Computed values

Q: What does HSE06 give for Er₃CuSnS₇ (P6₃) (remark: 4f levels left out)?
A: The theoretical least direct gap is 2.50 eV and the theoretical band gap with spin-orbit coupling is 2.49 eV.

In the lab, BaCuSF (P4/nmm) shows a band gap of 3.2 eV (298 K, bulk sample, undoped).
Task: estimate the HSE06 result for BaCuSF (P4/nmm).
Answer: theoretical least direct gap 2.76 eV and theoretical band gap with spin-orbit coupling 2.75 eV

Q: What does HSE06 give for RbKTe2 (P-62m)?
A: The theoretical least direct gap is 1.71 eV and the theoretical band gap with spin-orbit coupling is 0.92 eV.

When RuSbTe (P21/c) is measured, the band gap is 0.5 eV.
Q: What does HSE06 give for arsenopyrite-type RuSbTe (P2₁/c)?
A: The theoretical least direct gap is 1.27 eV.

Q: What does HSE06 give for Ba4ZrRu3O12 (R-3m)?
A: The theoretical least direct gap is 1.37 eV.

Experimentally, TiSn2O4 (P42/mbc) has a band gap of 1.5 eV (powder, surface photovoltage spectroscopy) and an optical gap of 1.5 eV (roughly, the onset of the photovoltage, at an unstated temperature, by surface photovoltage spectroscopy, on a powder).
Q: What does HSEsol give for TiSn₂O₄ (P4₂/mbc)?
A: The theoretical least direct gap is 1.93 eV, the theoretical band gap with spin-orbit coupling is 1.88 eV, the density is 5.55 g/cm³ and the energy above competing phases is 45 meV/atom.

Task: estimate the HSE06 result for β-BFO.
Answer: theoretical least direct gap 3.01 eV

Q: What does HSE06 give for boric oxide (R-3c)?
A: The theoretical least direct gap is 8.40 eV.

Q: What does HSE06 give for InSnSe₃ (P-31m)?
A: The theoretical least direct gap is 1.29 eV and the theoretical band gap with spin-orbit coupling is 0.71 eV.

Task: estimate the HSE06 result for AgSi₂P₃ (Cc).
Answer: theoretical least direct gap 0.87 eV and theoretical band gap with spin-orbit coupling 0.87 eV

Task: estimate the r2SCAN result for Sr3Ga2O6 (I4/mmm).
Answer: theoretical least direct gap 2.54 eV

Q: What does HSE06+D3 give for Ag3InAl2Te6 (I-4)?
A: The theoretical least direct gap is 1.84 eV, the theoretical band gap with spin-orbit coupling is 1.63 eV, the density is 5.76 g/cm³ and the energy above competing phases is 1 meV/atom.

Q: What does HSE06 give for orthorhombic perovskite NdVO₃ (remark: 4f levels left out)?
A: The theoretical least direct gap is 2.79 eV.

Q: What does HSE06 give for GaSi₃C₃N (Pm)?
A: The theoretical least direct gap is 4.22 eV and the theoretical band gap with spin-orbit coupling is 3.60 eV.

When ZnS (F-43m) is measured, the band gap is 3.7 eV (zinc blende).
Q: What does r2SCAN+rVV10 give for zinc-blende ZnS (F-43m)?
A: The theoretical least direct gap is 2.70 eV.

Q: What does HSE06 give for Cu₂CdSn₃S₈ (R-3m)?
A: The theoretical least direct gap is 1.68 eV and the theoretical band gap with spin-orbit coupling is 1.52 eV.

Task: estimate the HSE06 result for Mg₃In₂S₆ (R3).
Answer: theoretical least direct gap 2.69 eV and theoretical band gap with spin-orbit coupling 2.68 eV

Task: estimate the HSE06 result for SrCeN₂ (R-3m).
Answer: theoretical least direct gap 2.10 eV and theoretical band gap with spin-orbit coupling 2.02 eV

Task: estimate the HSE06 result for Ba₂CdAs₂ (Cmc2₁).
Answer: theoretical least direct gap 1.07 eV

Q: What does HSE06 give for Ca₂TiO₄ (Pbam)?
A: The theoretical least direct gap is 4.33 eV.

Task: estimate the HSE06 result for L-LiTa₃O₈.
Answer: theoretical least direct gap 5.33 eV, density 8.18 g/cm³ and energy above competing phases -6 meV/atom

Task: estimate the HSE06 result for NiAsSe₃ (C2/m).
Answer: theoretical least direct gap 1.47 eV

Task: estimate the HSE06 result for LiNiSnO₄ (Imma).
Answer: theoretical least direct gap 2.55 eV, density 5.40 g/cm³ and energy above competing phases 40 meV/atom

As measured, SiSe2 (Ibam) has a density of 3.65 g/cm³. As measured, SiSe2 (phase not stated) has a band gap of 2.4 eV.
Q: What does HSE06+D3 give for silicon diselenide (Ibam)?
A: The theoretical least direct gap is 2.86 eV, the theoretical band gap with spin-orbit coupling is 2.45 eV, the density is 3.92 g/cm³ and the energy above competing phases is 20 meV/atom.

Task: estimate the HSE06 result for BiAl(BO3)2 (R-3).
Answer: theoretical least direct gap 5.79 eV and theoretical band gap with spin-orbit coupling 4.46 eV

Q: What does HSE06 give for SrTe₃O₈ (P4₂/m)?
A: The theoretical least direct gap is 3.81 eV and the theoretical band gap with spin-orbit coupling is 3.73 eV.

Q: What does HSE06 give for Gd4O4(BO3)Cl (P21/c)?
A: The theoretical least direct gap is 6.20 eV and the theoretical band gap with spin-orbit coupling is 6.10 eV.

Task: estimate the HSE06 result for Mg₆GeO₈ (Fm-3m).
Answer: theoretical least direct gap 6.23 eV, theoretical band gap with spin-orbit coupling 6.22 eV, density 3.91 g/cm³ and energy above competing phases 10 meV/atom

Task: estimate the HSE06 result for calcium phosphide (C2/m).
Answer: theoretical least direct gap 2.56 eV

Task: estimate the HSE06 result for zirconium oxyphosphate (Cmce).
Answer: theoretical least direct gap 6.19 eV and theoretical band gap with spin-orbit coupling 6.06 eV

Task: estimate the HSE06 result for Cd3SeS2 (Cmc21).
Answer: theoretical least direct gap 1.96 eV and theoretical band gap with spin-orbit coupling 1.90 eV

In experiments on GaS (3-layer polytype, R-3m), the band gap is 2.55 eV (film, room-temperature photoluminescence).
Task: estimate the HSE06 result for gallium(II) sulfide (R-3m).
Answer: theoretical least direct gap 2.58 eV and theoretical band gap with spin-orbit coupling 2.41 eV